First-principles data

According to PBEsol, half-Heusler LuPtBi has a density of states within about 0.2 eV of the Fermi level of 0.065 states/eV per atom.

According to PBEsol, the Au-Cu-Sn compound AuCuSn$_2$ (space group Imm2) has a density of states at the Fermi level of 0.282 states/eV per atom.

At the LAK level, ordered In$_{0.125}$Al$_{0.875}$N (space group P3m1) shows a mean electron mass of 0.62 electron masses.

At the LDA level, chromium dibromide (space group C2/m) (remark: not the ground state) shows a theoretical band gap of 0.0 eV.

According to MACE-MPA-0 (machine-learned potential), HfVC (space group P3m1) has a lowest optical phonon at the zone centre (negative if imaginary) of 144.8 cm⁻¹.

At the PBEsol level, a sheet of In3Al2GaSe4Te2 (+3% uniaxial strain along a shortest lattice vector) (remark: doubtful) shows a hole mass (harmonic mean over directions) of 3.598 m_e.

At the PET-OMAD-S (machine-learned potential) level, Ta$_3$AlC$_2$ MAX phase (+2% biaxial strain in the (0001) plane, other dimensions held) shows an energy relative to the unstrained cell of 14.19 meV/atom and a mean in-plane stress, positive in tension of 8.246 GPa.

According to PBE, nickel monosulfide (space group Fm-3m) has a theoretical band gap of 0.0 eV. Experiment gives NiS (hexagonal NiAs-type, low-temperature phase, P63/mmc) a band gap of 0.15 eV (single crystal, optical reflectivity).